Compound	Space group	System	Theory	Result	experiment
Hf$_2$GaC	P6$_3$/mmc	-	GGA-PBEsol	formation enthalpy -0.81 eV atom⁻¹	-
Al$_2$ScZn	F$\bar{4}$3m	-	MS2	formation enthalpy -0.15 eV atom⁻¹	-
vacancy-ordered double perovskite Rb2SnCl6	Fm-3m	-	GGA-PBEsol	atomic volume 28.5 Å³ per atom	volume 28.94 Å³/atom (diffraction)
Ru$_2$CuAl$_3$	P3m1	-	HSE	formation enthalpy -0.17 eV atom⁻¹	-
GeAs2Te4	R-3m	-3.6% uniaxial strain along [1-100], other dimensions held	CAM-B3LYP	calculated min. direct gap 1.745 eV	-
ZnIn$_2$S$_2$Se$_2$	P1	at a pressure of 8 GPa	HSE	calculated min. direct gap 2.263 eV	-
MgGa$_2$SiN$_4$	I$\bar{4}$2m	biaxial ε$_∥$ = +3%, (001) plane	r²SCAN	lowest zone-center optical phonon frequency (negative if imaginary) 212.0 cm-1; average lattice thermal conductivity at 300 K 65.65 W/m·K; lattice thermal conductivity perpendicular to the c axis at 300 K 69.08 W/m·K; isotopically pure lattice thermal conductivity κ$_{pure}$ at 300 K, averaged over x, y and z 69.46 W/m·K	-
AuSn$_2$	R$\bar{3}$m	[11$\bar{2}$0]–[0001] shear strain: +1.5%	r²SCAN	lowest zone-center optical phonon frequency (negative if imaginary) 88.33 cm-1	-